Computed values

[r²SCAN] Mg3NiPt2Sn3 (space group Imm2): volume = 20 Å³/atom
[r²SCAN] Tl3K3As2 (space group No. 65): density = 5.16 g/cm³, energy above competing phases = 125 meV/atom, cohesive energy = 2.06 eV/atom, states at Fermi level = 0.52 per eV per atom
[r2SCAN+D4] Ga2SeS (space group No. 156): density = 4.49 g/cm³, energy above competing phases = 17 meV/atom
[Boltzmann equation in r2SCAN] CoCuO2 delafossite, temperature: 300: mean lattice thermal conductivity in r2SCAN at 300 K = 108.1 W/(m K)
[r2SCAN+rVV10] lithium zinc iodide (Li2ZnI4) (space group No. 62): change of the mean refractive index with pressure = 43.13 10⁻³ per GPa, largest stress-optic coefficient = 5.8 per TPa, largest acousto-optic figure of merit for longitudinal sound = 39.49 10⁻¹⁵ s³/kg, largest Brillouin figure n⁷p²/ρv = 484.2 10⁻⁹ m² s/kg
[Boltzmann equation in PET-MAD, on a structure that the potential relaxed and DFT didn't] ZnBa2TeO6 (space group No. 12), temperature: 300: mean lattice thermal conductivity at 300 K by the Boltzmann equation in a learned potential = 1.15 W/(m K), lattice thermal conductivity in its best direction at 300 K by the Boltzmann equation in a learned potential = 1.33 W/(m K), lattice thermal conductivity in its worst direction at 300 K by the Boltzmann equation in a learned potential = 0.86 W/(m K), ratio of the best direction's lattice thermal conductivity to the worst's at 300 K by the Boltzmann equation in a learned potential = 1.56, mean lattice thermal conductivity with one isotope of each element at 300 K by the Boltzmann equation in a learned potential = 1.15 W/(m K), mean width of the phonons, as a share of their frequency, at 300 K by the Boltzmann equation in a learned potential = 7.2 %
[PET-OMAD, quasi-harmonic to first order (on a structure that the potential relaxed and DFT didn't)] BaLiSb (space group No. 194): mean linear thermal expansion at 300 K by a learned potential = 13.0 10⁻⁶/K, mean Grüneisen parameter at 300 K by a learned potential = 0.85, thermal expansion along a at 300 K by a learned potential = 24.1 10⁻⁶/K, thermal expansion along b at 300 K by a learned potential = 24.1 10⁻⁶/K, thermal expansion along c at 300 K by a learned potential = -9.3 10⁻⁶/K
[HSE] PtGeS (space group No. 198): volume = 17 Å³/atom
[GGA-PBEsol] Hf2MgN3 (space group No. 160): formation energy = -1.6 eV/atom
[r²SCAN] NASICON-type NaTi2As3O12: volume = 14 Å³/atom
[r²SCAN] BiLi3Br6 (space group No. 146): density = 4.40 g/cm³, cohesive energy = 2.86 eV/atom
[r²SCAN] ErSc3O6 (space group R3): electronic permittivity = 4.26, lowest optical vibration at Γ = 158 cm⁻¹, highest vibration at Γ, with the longitudinal shift = 703 cm⁻¹, mean frequency of the polar vibrations = 302 cm⁻¹
[r2SCAN+rVV10] CsIn2C4 (space group Pmma): volume = 22 Å³/atom
[r²SCAN] gamma-magnesium silver antimonide: volume = 23 Å³/atom; vs lab value: MgAgSb (I-4c2): volume 22.27 Å³/atom (diffraction)
[GGA-PBEsol] Al2Mg (space group No. 139): net magnetic moment = 0.0 μB/atom
[r²SCAN] Ac2Hg2InGa5 (space group P-4m2): energy above competing phases = 8 meV/atom, states at Fermi level = 0.15 per eV per atom
[r2SCAN+rVV10] KCrF3 (space group I4/mcm): net magnetic moment = 0.0 μB/atom
[r2SCAN, of the electrons alone] zirconium(IV) chloride (ZrCl4) (space group No. 74): birefringence = 0.230, refractive index = 1.820
[r2SCAN+rVV10] CaBaO2 (space group No. 166): density = 5.09 g/cm³, energy above competing phases = 97 meV/atom, cohesive energy = 5.49 eV/atom
[G₀W₀@r2SCAN] cubic cesium tin tribromide, start: r²SCAN: least direct gap by G0W0 from r2SCAN = 1.16 eV, excess of the least direct gap over the band gap by G0W0 from r2SCAN = 0.00 eV
[BEEF-vdW] YRhP (space group Pnma): formation energy = -1.2 eV/atom
[r2SCAN+rVV10, for the best-conducting or the mean polarisation] Cu4Te3Se (space group No. 25): energy of the lowest plasmon for the best-conducting or the mean polarisation = 2.47 eV
[r2SCAN+rVV10] HfMnCu2S4 (space group No. 6): density = 5.63 g/cm³, energy above competing phases = 16 meV/atom, cohesive energy = 4.87 eV/atom
[r2SCAN+rVV10] SiBr2Cl4 (space group P1), no spin: computed band gap = 1.4 eV